According to rev-vdW-DF2, cubic CsGeI₃ (remark: without LO-TO splitting) has a highest phonon wavenumber at q = 0 (without LO–TO splitting) of 68 cm-1. At the SevenNet-l3i5 (machine-learned potential) level, In₂BiSe₄ (P4/nnc, #126) (remark: without LO-TO splitting) shows a highest phonon wavenumber at q = 0 (without LO–TO splitting) of 223 cm-1. At the PET-MAD-S 1.6 (machine-learned potential) level, InGa3As2Sb2 (P3m1) (+1.6% biaxial strain in the (0001) plane) (remark: without LO-TO splitting) shows a highest phonon wavenumber at q = 0 (without LO–TO splitting) of 249 cm-1. According to DFT-PBE, corundum (Al₂O₃) (-1.2% biaxial strain in the (0001) plane) (remark: without LO-TO splitting) has a highest phonon wavenumber at q = 0 (without LO–TO splitting) of 737 cm-1. When unstrained Al2O3 (corundum, R-3c) is measured, the highest zone-centre phonon is 751 cm⁻¹ (ceramic, Raman backscattering).